When tetragonal MgHf$_{2}$N$_{3}$I (P4/mmm) is calculated with MACE-MPA-0 (machine-learned potential), the ΔE$_{f}$ is -1.3 eV/atom.
We ran GLLB-SC on the (10-10) surface of wurtzite GaP (P63mc) (13.5 Å film) and found that its computed lowest direct bandgap is 2.422 eV. Measurements on GaP (P63mc) find a band gap of 2.19 eV (nanostructure, film, 10 K, photoluminescence excitation).
When neutral antisite Sc on the Ga sublattice in rhombohedral GaScAl$_{2}$O$_{6}$ (R3) (40-atom cell) is calculated with DFT-PBE, the mean radial displacement of the defect's first coordination shell (positive outward) is 0.059 Å and the greatest distance moved by any host atom is 0.085 Å.
When a freestanding sheet of monoclinic ordered InSe$_{0.5}$S$_{0.5}$ (Pm) (2 layers) is calculated with HSE06@PBE, the computed lowest direct bandgap is 1.954 eV.
When the (100) face of monoclinic ordered In$_{0.6}$Ga$_{0.4}$Sb (C2) (20.1 Å film) is calculated with DFT-PBE, the CBM depth below vacuum is 4.1 eV.
We ran HSE06@PBE on the (110) face of thortveitite-type Mg$_{2}$As$_{2}$O$_{7}$ (C2/m) (5.2 Å film) and found that its CBM depth below vacuum is 4.0 eV.
We ran PBE+rVV10L on a (100) film of Ni2GeSi (about 9 Å thick, with V for the outermost Ge) and found that its computed band gap E$_{g}$ is 0.0 eV.
We ran DFT-PBEsol on the (100) face of orthorhombic TiW (Cmmm) (7.9 Å film) and found that its computed band gap E$_{g}$ is 0.0 eV.